First-principles data

- Mn2GaC (space group C2/m): r2SCAN net magnetization 1.23 Bohr magnetons per atom
- MnOs2Al3 (space group Cmmm), on the lattice of MnFe2Al3: HISS net magnetization 0.00 Bohr magnetons per atom
- Cu3UO4 (space group I4/mmm): r2SCAN net magnetization 0.13 Bohr magnetons per atom
- BaIrF6 (space group R-3m): AM05 net magnetization 0.12 Bohr magnetons per atom
- ilmenite TiNiO$_3$, uniaxially strained by -1.5% along [0001], zero transverse strain: HSE06 (remark: not the ground state) net magnetization 0.40 Bohr magnetons per atom; vs experiment: unstrained TiNiO3 (R-3): saturation moment per atom = 0.446 μB (in a saturating field, 1.5 K, pulsed-field magnetisation)
- VAl$_3$O$_4$Cl$_4$ (space group Fmm2, #42): HSE06+D3(BJ) net magnetization 0.17 Bohr magnetons per atom
- RbFeS2 (space group C2/c), on the lattice of RbFeSe2: GAM net magnetization 0.00 Bohr magnetons per atom
- scandium chromium nitride Sc$_2$CrN$_3$ (space group C2/m, #12): PBE0 (remark: doubtful: the cell isn't fully relaxed) net magnetization 0.00 Bohr magnetons per atom
- Li2CrInO4 (space group C2/m): PBEsol+SOC net magnetization 0.00 Bohr magnetons per atom
- Fe$_2$La$_2$O$_3$S$_2$ (space group I4/mmm, #139): optB88-vdW net magnetization 0.82 Bohr magnetons per atom
- LuNi (space group Pm-3m), on the lattice of ScNi: LDA net magnetization 0.00 Bohr magnetons per atom
- titanium cobalt germanide TiCoGe (space group P$\bar{6}$2m, #189), ε_[11$\bar{2}$0] = -1.2%, uniaxial: r2SCAN+rVV10 net magnetization 0.17 Bohr magnetons per atom
- CsCl-type CoSi, ε_[001] = -0.5%, uniaxial: PBEsol+SOC net magnetization 0.24 Bohr magnetons per atom
- Nb$_3$Co$_2$In$_3$ intermetallic (space group P$\bar{6}$2m, #189): LDA net magnetization 0.05 Bohr magnetons per atom
- cobalt gallium germanide Co$_2$GaGe (space group Fm$\bar{3}$m, #225), +4.5% (001) biaxial strain: r2SCAN net magnetization 0.38 Bohr magnetons per atom
- cadmium manganese iodide Cd$_2$MnI$_6$ (space group P$\bar{3}$1m, #162): rVV10 net magnetization 0.56 Bohr magnetons per atom
- IrNiCu intermetallic (space group P3m1, #156), same cell size and shape as CoNiCu: HSE06 net magnetization 0.34 Bohr magnetons per atom
- lead chromium oxide PbCr$_2$O$_6$ (space group P$\bar{3}$1m, #162): HSE06 net magnetization 0.22 Bohr magnetons per atom
- Fe$_9$ZnCd$_2$ intermetallic (space group Cmmm, #65): TM (remark: doubtful: the run may have ended in a false, metastable or unconverged electronic or spin state) net magnetization 1.73 Bohr magnetons per atom
- vanadium iron antimonide VFeSb (space group P6$_3$/mmc, #194), ε_[1$\bar{1}$00] = -3%, uniaxial: HSE06 (remark: doubtful) net magnetization 0.83 Bohr magnetons per atom
- L12 NiPt$_3$: N12 net magnetization 0.20 Bohr magnetons per atom
- molybdenum lead oxide MoPbO$_2$ (space group C2/m, #12): HSE12s net magnetization 0.00 Bohr magnetons per atom
- Ni2SiO4 (space group Fd-3m), -1.5% biaxial strain in the (111) plane: LDA+U net magnetization 0.57 Bohr magnetons per atom
- Fe$_2$Pt intermetallic (space group Fd$\bar{3}$m, #227): r2SCAN net magnetization 1.99 Bohr magnetons per atom